formula  space group  case  theory  calculated lowest direct band-gap energy E_dir [eV]  experiment
GaB2NAs2  P3m1  -  HSE06  0.866  -
CdSe6Zn5  P3m1  -  HSE06  1.980  CdSe6Zn5 (alloy, F-43m): band gap = 2.43 eV (295 K, free-exciton photoluminescence)
Cu3S2Tl  C2/m  -  HSE06  1.401  -
AgCl4Li3  R3m  -  evGW@r²SCAN  5.990  -
rock-salt cadmium sulfide  Fm-3m  +3% biaxial strain in the (111) plane  SCAN0  3.189  unstrained CdS (P63mc): band gap = 2.42 eV
Y2AlGaW2O12  P-3  on the lattice of Sc2AlGaW2O12  DD-r²SCANH  5.682  -
Mg2O3Zn  I4/mmm  -  WC  3.396  -
Cd4Hg2S3Se2Te  C2  at 6 GPa  PBEsol  0.321  -